TcLi₃O₅ [C2/m, No. 12] was studied in HSE06, where its calculated minimum direct energy gap equals 2.83 eV.
The (0 0 1) face of NiTmBN [P4/nmm, No. 129] was studied in PET-MAD, where its NH₃ dissociation TS energy from a machine-learning potential on structures it optimized equals 0.29 eV, its machine learning force field (MLFF) energy of nondissociative NH₃ adsorption at MLFF-relaxed geometries equals -0.67 eV and its NH₃ dissociation final-state energy EFS (adjacent fragments, ML potential energies and geometries) equals 0.23 eV.
Within PBE, IrBaP [P2₁3, No. 198] is found to have an average volume per atom of 23.2 A^3/atom.
Within VASP (PBE), ⅓ Cl + ⅓ F + ⅓ H on diamond (111) at +3% strain is found to have a grafting energy E_graft of 0.871 eV per site, an ionization energy I of 6.17 eV and a χ of 2.22 eV.
α-GeTe was studied in r2SCAN+D4, where its E_f equals -0.04 eV/atom. As measured, it has a formation enthalpy of -0.257 eV per atom (at 298 K).
Within r2SCAN, Ru2TiGe [Fm-3m] is found to have an E_f of -0.77 eV/atom.
the +1.5% strained NC-Si-O-Si(O)-Br surface dimer was studied in VASP (PBE, half hole), where its N 1s core-level shift equals -1.00 eV and its Si 2p chemical shift for the right-hand atom equals 1.87 eV.
The (0 0 1) face of PdRuLa₂Ge₂ [Pmmn, No. 59] was studied in r2SCAN+rVV10, where its surface energy equals 0.79 J m-2.
Within DD-r2SCANH with spin-orbit coupling, Al₂Cu₂SeS₃ [C2, No. 5] is found to have an Eg^dir − Eg (DD-r2SCANH) of 0.00 eV.
Within r2SCAN+rVV10, rhombohedral AlLaO₃ is found to have an E_f of -3.69 eV/atom. Experimentally, AlLaO3 (R-3c) has a formation enthalpy of -3588 kJ/mol for La2Al2O6, or -3.7185 eV/atom (298 K).
K₂Mg₂S₃O₁₂ [P2₁3, No. 198] was studied in r2SCAN, where its mass density equals 2.84 g/cc, its energy above the lowest-energy combination of other phases equals -28 meV per atom and its cohesive energy Ec equals 4.63 eV/atom. Experiment gives it a density of 2.8 g/cm³ (langbeinite).
PtBeSi [Pnma] was studied in r2SCAN, where its mass density equals 9.73 g/cc, its cohesive energy Ec equals 5.27 eV/atom and its electronic DOS g(EF) equals 0.166 per eV per atom.